Benchmark for RbZn(SO4)Cl (P21/c)

Volume: expt.: 18.04 Å³/atom (diffraction) | calculated: r²SCAN 18.28 Å³/atom